Ru2Ir5Co5 (P3m1) by DFT-PBEsol → calculated bandgap energy 0.0 eV
Li2TaSbO6 (R3), at 3 GPa by DFT-PBE → low-frequency dielectric constant 24
Au10SnBi (C2), +1.6% [100] uniaxial strain, lateral dimensions fixed by DFT-PBEsol → calculated bandgap energy 0.0 eV
InCl3, ultrathin sheet by DFT-PBEsol → IP 8.1 eV
CaPbTi2O6 (P4mm), +1.5% [110] uniaxial strain, lateral dimensions fixed by MACE-MPA-0 (machine-learned potential) → E_strain 1.614 meV atom⁻¹, uniaxial tensile stress (negative in compression) 2.495 GPa
GeBi2Sb2Te7 (P-3m1) by DFT (LDA) (remark: without LO-TO splitting) → ω_max(Γ) 168 cm⁻¹
InBN2 (R3m) by DFT (LDA) → lowest zone-center optical phonon frequency (negative if imaginary) 168.6 cm⁻¹
InBSb2 (R3m) by PET-OMat-S (machine-learned potential) → lowest zone-center optical phonon frequency (negative if imaginary) 36.04 cm⁻¹
zinc-blende HgSe (F-43m), biaxial ε∥ = -1.2%, (111) plane by PBEsol+D3(BJ)-ATM → cell volume per atom 28 Å³ per atom; vs observed: unstrained HgSe (F-43m): volume 28.15 Å³/atom (diffraction)
Sr2MgMoO6 (I4/m), under uniaxial strain of +2.4% in the [100] direction by optB86b-vdW → calculated bandgap energy 2.2 eV; vs observed: unstrained Sr2MgMoO6 (I4/m): band gap 2.7 eV (powder, diffuse reflectance)
Cd4SeSTe2 (Pm) by Stillinger-Weber (force field) → B0 48 GPa
ordered Zr0.5Ti0.5O2 (F-43m) by GW (G0W0 from PBE) → calculated minimum direct band gap 6.236 eV; vs observed: Zr0.5Ti0.5O2 (alloy, Pbcn): band gap 3.65 eV (diffuse reflectance at room temperature)
10H-SiC (P3m1) by DFT-PBE → cell volume per atom 10 Å³ per atom; vs observed: volume 10.34 Å³/atom (diffraction)
Sr2TiMnO6 (P4/mmm), under uniaxial strain of -1% in the [100] direction by PET-OMat-S (machine-learned potential) (remark: not the ground state) → cell volume per atom 12 Å³ per atom
Hf4CN3 (Cmmm) by DFT-PBEsol → density of states N(E) averaged over approximately EF ± 0.2 eV 0.243 states/eV per atom
ilmenite-type MgGeO3 (R-3), at 3 GPa by DFT-PBEsol → relative volume variation -1.630 %
SbSBr (Pnma), +2% biaxial strain in the (010) plane, other dimensions held by PBE+D3(BJ) → average distance from each atom to its closest neighbor 2.655 Å, shortest Sb nearest-neighbour distance 2.511 Å, largest Sb–ligand distance in the first coordination shell 2.941 Å
NaMnP (P4/nmm) by DFT-PBEsol → cell volume per atom 16 Å³ per atom
HfSSe (R3m), -1.2% uniaxial strain along [1-100] by DFT-r2SCAN → calculated bandgap energy 0.5 eV
LaYO3 (P3m1) by DFT-PBEsol (remark: doubtful) → hole conductivity effective mass (directional harmonic mean) 1.120 m_0
graphite (C) (P63/mmc), -2.4% biaxial strain in the (0001) plane by rev-vdW-DF2 (remark: without LO-TO splitting) → ω_max(Γ) 1711 cm⁻¹; vs observed: unstrained C (hexagonal graphite, P63/mmc): highest zone-centre phonon 1588 cm⁻¹ (298 K, E1u mode, infrared-active, infrared reflectance)
WP (I41md) by PET-OMat-S (machine-learned potential) → modulus of rigidity (Hill average) 108.2 GPa, polycrystalline Young's modulus (Hill) 280.3 GPa, C11 380.4 GPa, C12 177.9 GPa, C13 156.0 GPa, C33 323.9 GPa
AuIn3 (I4/mmm) by DFT (LDA) → density of states N(E) averaged over approximately EF ± 0.2 eV 0.454 states/eV per atom, average vF 12.62 10⁵ m/s
NbReS3Se (P3m1) by MACE-MPA-0 (machine-learned potential) (remark: doubtful: it includes the strain energy of another functional's geometry) → ΔEf -0.6 eV per atom